Formula, Space group, System, Method, Remark, Result, measured
LaRhPdIn2, P4/nmm, -, DFT-PBEsol, -, D(E) averaged from about 0.2 eV below to about 0.2 eV above E_F 0.648 states/eV per atom, -
orthorhombic CaRu2CP, Cmcm, -, PET-OMat-S (machine-learned potential), -, atomic volume 14.9 Å³ per atom, -
(100)-oriented tetragonal Sr2Ag2In surface, P4/mbm, film thickness 8.1 Å, DFT-HSE06, -, WF 2.51 eV, -
orthorhombic Ni4Al, Imma, -, DFT-PBEsol, -, D(E) averaged from about 0.2 eV below to about 0.2 eV above E_F 1.084 states/eV per atom; spin polarisation near the Fermi level -19.73 %; highest spin magnetic moment among all atomic sites 0.158 μ_B, -
(010)-oriented monoclinic Cu2I3 surface, Cc, film thickness 6.1 Å, DFT-r2SCAN, -, WF 6.01 eV, -
Nb4CrN5, I4/m, "(001) surface, 6.5 Å film", HSE12s, doubtful: this k-mesh is coarse for a metal, WF 2.91 eV, -
anti-ThCr2Si2-type La2BiO2, -, "Sc-on-La substitution (ScLa), 1-in-10 replacement", DFT-PBEsol, -, energy of substitution 0.53 eV, -
(11-20)-oriented hexagonal Be2Hf surface, P6/mmm, film thickness 7.5 Å, optB86b-vdW, doubtful: it includes the strain energy of another functional's geometry, surface energy γ 2.81 J/m2, -
NiAl5, -, "(110) thin film, ca. 8 Å thick, outermost aluminum exchanged for titanium", DFT-r2SCAN, doubtful, WF 4.15 eV, -
monoclinic Sc3Ag3Te4Se2, C2/m, -, DFT-HSE06, doubtful: it includes the strain energy of another functional's geometry, ΔE_mix vs. P-3m1 ScAgTe2 and P-3m1 ScAgSe2 5.801 meV/atom, -
VRhAs, Pnma, "(100) surface, 12.1 Å film", PBEsol+DMFT, -, calculated VBM–CBM gap 0.00 eV, -
tetragonal ordered Ga0.2Al0.8As, I-4m2, -, DFT-HSE06, -, length of lattice vector a 4.021 Å; lattice constant c 28.37 Å; crystal density 3.997 g/cc; ⟨d_NN⟩ 2.460 Å; shortest interatomic contact 2.458 Å, -
trigonal Mo3S5Se, P3m1, "neutral antisite S on the Se sublattice (SSe), 36-atom cell, μ_i = μ_i(pure element)", DFT-HSE06, doubtful: it includes the strain energy of another functional's geometry, formation energy E_f -0.36 eV, -
(110)-oriented tetragonal CeSi2 surface, I4_1/amd, film thickness 7.1 Å, DFT-PBEsol, -, WF 3.73 eV, -
triclinic CuTa2O6, P-1, -, DFT-r2SCAN, not the ground state, highest spin magnetic moment among all atomic sites 0.704 μ_B, -
wolframite-type MgWO4, P2/c, -, PBE0@PBE, -, calculated VBM–CBM gap 5.85 eV, "optical gap = 4.17 eV (at an unstated temperature, by ultraviolet–visible spectroscopy, on a sample made by solid-state reaction)"
trirutile-type MgTa2O6, -, "Mn-on-Mg substitution (MnMg), 1-in-4 replacement", r2SCAN+rVV10, "doubtful: differences from other cells or methods may come from unequal k-meshes, smearings or other settings", highest spin magnetic moment among all atomic sites 4.256 μ_B, -
zircon-type GdVO4, -, "Br-on-O substitution (Br_{O}), 1-in-24 replacement", DFT-PBEsol, -, total spin magnetic moment of the cell 43 μ_B; highest spin magnetic moment among all atomic sites 6.883 μ_B, -
monoclinic Si6GeSn5, Cm, "neutral antisite Ge on the Sn sublattice (GeSn) (site 3 of 5), 36-atom cell, μ_i = μ_i(pure element)", DFT-PBEsol, -, formation energy E_f -0.18 eV, -
(001)-oriented orthorhombic TlCdBr3 surface, Pnma, film thickness 15.2 Å, HISS, -, ionization potential (IP) 7.19 eV, -
tetragonal Ba3Mg4La, P4/mmm, -, DFT-PBEsol, -, bulk elastic modulus 21 GPa, -
trigonal BaLa2Se3, P-3m1, "neutral antisite Ba on the La sublattice (BaLa), supercell size: 24 atoms", DFT-r2SCAN, -, mean radial shift ⟨Δr⟩ of the defect's first neighbours (negative if inward) 0.101 Å; largest displacement of a host atom 0.125 Å, -
(101)-oriented tetragonal Ti3Ru2Pt surface, P4/mmm, film thickness 11.7 Å, vdW-DF3-opt1, doubtful: it includes the strain energy of another functional's geometry, surface energy γ 2.61 J/m2, -
CoIn, P6/mmm, "(10-11) surface, 10.4 Å film", PET-OMat-S (machine-learned potential), -, surface energy γ 1.14 J/m2, -
monoclinic ZrTeSe4, P2/m, "2D form, 1-layer", HSE06+D3, -, ⟨d_NN⟩ 2.709 Å; vertical distance between the top and bottom atoms 3.165 Å; length of lattice vector a 3.843 Å; b 6.783 Å, -
rhombohedral HfPtGa6, R-3m, "Ta-on-Hf substitution (TaHf), Ta doping level: 12.5%", DFT-PBEsol, -, D(E) averaged from about 0.4 eV below to about 0.4 eV above E_F 0.300 states/eV per atom, -
(001)-oriented monoclinic CrPd2Au6 surface, C2/m, film thickness 18.2 Å, DFT-r2SCAN, not the ground state, net magnetization 0.46 μ_B/atom, -
rhombohedral Mg2VIn3S8, R-3m, -, DFT-r2SCAN, "doubtful: the run may have ended in a false, metastable or unconverged electronic or spin state", D(E) averaged from about 0.4 eV below to about 0.4 eV above E_F 0.224 states/eV per atom; spin polarisation near the Fermi level 99.53 %; highest spin magnetic moment among all atomic sites 1.903 μ_B, -
orthorhombic Mg5Rh6Sn, Cmmm, -, r2SCAN+D3(BJ), -, D(E) averaged from about 0.4 eV below to about 0.4 eV above E_F 0.420 states/eV per atom, -
tetragonal Fe2Co2Ni, I4mm, -, PET-OMat-S (machine-learned potential), -, atomic volume 11.2 Å³ per atom, -
CrTi2Te4, -, "(110) film, about 7 Å thick (on the ordered crystal's own axes)", DFT-PBEsol, -, length of lattice vector a 6.743 Å; b 7.290 Å; ⟨d_NN⟩ 2.643 Å; vertical distance between the top and bottom atoms 6.546 Å, -
InGaAl2N4, Pm, "neutral N vacancy (site 3 of 8), 32-atom cell, from the pure elements", r2SCAN+D4, doubtful: it includes the strain energy of another functional's geometry, formation energy E_f 5.01 eV, -